Calculated properties

Compound	Symmetry	System	measured	Method	Remark	Magnetic moment per atom [μB/atom]
SrCu3Ru4O12	Im-3	-	-	LDA+U	-	0.02
CoNiPCl	No. 156	-	-	PBE	-	0.48
ZrMo3Fe3Ge6	Cmm2	+3.6% shear strain between [010] and [100]	-	rev-vdW-DF2	not the ground state	0.53
VO2(B)	No. 12	shear strain of +2.25% between the [010] and [100] directions	-	LDA	-	0.33
MoVTe4	No. 187	-	-	HSE06	-	0.17
Mn6InGaC2	No. 123	(001) in-plane biaxial strain of +3%	-	AM05	-	1.22
Ag4FeF7	F-43m	-	-	r2SCAN	-	0.00
VNi4ZnO8	No. 216	-	-	PBE+U	-	0.50
cubic BaRuO3	-	-	saturation moment per atom = 0.16 μB (3C cubic perovskite)	r2SCAN	doubtful	0.45
SbVF8	No. 12	at the lattice parameters of SbTaF8	-	PBE+D3(BJ)	-	0.05
Zr3VO8	No. 221	2 GPa	-	LDA	-	0.08
Nb3VSe4Te4	P3m1	+3% biaxial strain in the (10-10) plane	-	PBEsol	-	0.07